| Formula | Space group | Case | Functional | Remark | Result | observed |
|---|---|---|---|---|---|---|
| YVN2 | P63/mmc | - | DFT (r2SCAN) | - | E_f -1.38 eV per atom | - |
| ordered MoNi2Al1.5Ga1.5 | I4/mmm | - | DFT (LDA) | - | D(E) averaged from about 0.4 eV below to about 0.4 eV above E_F 0.515 states/eV per atom | - |
| 3R-CuInO2 | - | -0.75% [11-20] uniaxial strain | MACE-MPA-0 (machine-learned potential) | without LO-TO splitting | highest optical phonon frequency at Γ 581 cm-1 | unstrained CuInO2 (3-layer polytype, R-3m): highest zone-centre phonon 678 cm⁻¹ (powder, Raman) |
| ZrFeIrIn | F-43m | - | PET-OMat-S (machine-learned potential) | without LO-TO splitting | highest optical phonon frequency at Γ 194 cm-1 | - |
| MgInAlO4 | R3m | - | r2SCAN+rVV10 | - | volume 11.1 A^3/atom | - |
| Mg2Sc2Cu | I4/mmm | -1% [100] uniaxial strain | DFT (r2SCAN) | doubtful: two programs disagree under PBEsol | length of lattice vector c 19.42 Å | - |
| TiSi3C4 | P3m1 | at 7.5 GPa | hybrid DFT (HSE06) | - | calculated E_g^dir 2.171 eV | - |
| NbAgCo3Ni | R3m | +0.75% isotropic strain within the (0001) plane | MS0 | - | D(E) averaged from about 0.2 eV below to about 0.2 eV above E_F 0.577 states/eV per atom; spin polarisation near the Fermi level -0.85 %; largest local magnetic moment (spin contribution) 1.415 μ_B | - |
| TaV3P2 | I4mm | - | DFT (LDA) | doubtful: it includes the strain energy of another functional's geometry | E_f -0.79 eV per atom | - |
| Mg2ScWSO5 | P1 | - | hybrid DFT (HSE06) | - | E_f -2.35 eV per atom | - |
| Li2BeSi | F-43m | - | evGW@r2SCAN | - | calculated E_g^dir 1.508 eV | - |
| ScZrNi2 | P4/mmm | using the ScZrRu2 cell parameters | HISS+SOC | - | D(E) averaged from about 0.2 eV below to about 0.2 eV above E_F 0.636 states/eV per atom; mean magnitude of the group velocity on the Fermi surface 5.147 10⁵ m/s | - |
| C3Si5Ge8 | R3m | - | PET-OMAD-S (machine-learned potential) | - | E_f 0.40 eV per atom | - |
| Cu2CdSiSe2Te2 | Fmm2 | - | DFT (r2SCAN) | - | wavenumber of the lowest-lying optical phonon at the Brillouin zone centre (negative if imaginary) 43.43 cm-1; mean phonon thermal conductivity κ_ph at a temperature of 300 K 3.286 W/(m K); mean κ_lat of the monoisotopic crystal at room temperature 3.322 W/(m K) | - |
| CaPb2SnTe4 | P4/mmm | - | optB88-vdW | - | calculated energy band gap 0.82 eV | - |
| AlSBr | C2/m | - | PET-OMat-S+D3(BJ) (machine-learned potential) | without LO-TO splitting | highest optical phonon frequency at Γ 493 cm-1 | - |
| MnIrCu2 | I4/mmm | - | DFT-PBEsol | - | wavenumber of the lowest-lying optical phonon at the Brillouin zone centre (negative if imaginary) 156.2 cm-1 | - |
| Mn2Fe2PdPt | P2/m | - | DFT-PBEsol | not the ground state | volume 13.3 A^3/atom | - |
| rock-salt ZnO | - | +1.5% [001] uniaxial strain | rigid-ion Morse (force field) | - | strain energy E_s 1.502 meV per atom; longitudinal stress in uniaxial tension (+) or compression (−) 3.418 GPa | - |
| ordered NbOI0.5Br1.5 | P1 | +3% axial strain along [010] at fixed cross-section | r2SCAN+D3(BJ) | - | wavenumber of the lowest-lying optical phonon at the Brillouin zone centre (negative if imaginary) 62.87 cm-1 | - |
| PtGaSi | F-43m | - | DFT (LDA) | - | E_f -0.56 eV per atom | - |
| Hf2In2N | R-3m | - | DFT-PBEsol | - | volume 18.3 A^3/atom | - |
| WBiO4 | Pnc2 | - | PET-OMAD-S (machine-learned potential) | doubtful: it relaxed to a cell whose proportions differ from the given one's by over 8% | volume 13.4 A^3/atom | - |
| Nb3Pd | Pm-3n | - | DFT-PBEsol | - | D(E) averaged from about 0.2 eV below to about 0.2 eV above E_F 1.173 states/eV per atom; Voigt–Reuss–Hill shear modulus 75.98 GPa; VRH-averaged elastic modulus E 202.5 GPa; elastic stiffness constant C11 366.5 GPa; elastic stiffness constant C12 119.6 GPa; elastic stiffness constant C44 54.31 GPa | - |
| B2PSb | R3m | +3% isotropic strain within the (0001) plane | PET-OMat-S (machine-learned potential) | - | volume 15.8 A^3/atom | - |
| Pb2SiGe2 | Cm | using the Sn2SiGe2 cell parameters | DFT (r2SCAN) | - | D(E) averaged from about 0.2 eV below to about 0.2 eV above E_F 0.117 states/eV per atom | - |
| Hf4SiC2S | P-6m2 | - | DFT (r2SCAN) | - | D_calc 10.91 g cm⁻³; mean nearest-neighbour distance 2.392 Å; length of lattice vector a 3.326 Å; length of lattice vector c 12.68 Å; average nearest-neighbor distance at the 3-coordinate Hf site 2.283 Å | - |
| LaPtSb | P3m1 | - | rev-vdW-DF2 | - | D(E) averaged from about 0.2 eV below to about 0.2 eV above E_F 0.411 states/eV per atom; mean magnitude of the group velocity on the Fermi surface 3.796 10⁵ m/s | - |
| TiCo2ZnGe2 | P-3m1 | using the ScCo2ZnGe2 cell parameters | DFT-PBEsol | - | ρ_0 × λ (∥ c) 12.15 10⁻¹⁶ Ω m² | - |
| Al3B2P5 | R3m | - | DFT-PBEsol | - | E_f -0.24 eV per atom | - |
| Ag2HgGaF6 | C2/m | - | hybrid DFT (HSE06) | doubtful: it relaxed to a cell whose proportions differ from the given one's by over 8% | wavenumber of the lowest-lying optical phonon at the Brillouin zone centre (negative if imaginary) -38.91 cm-1 | - |
| Z-phase NbCrN | - | +3% [100]/[001] shear strain | DFT-PBEsol | - | wavenumber of the lowest-lying optical phonon at the Brillouin zone centre (negative if imaginary) 138.6 cm-1 | - |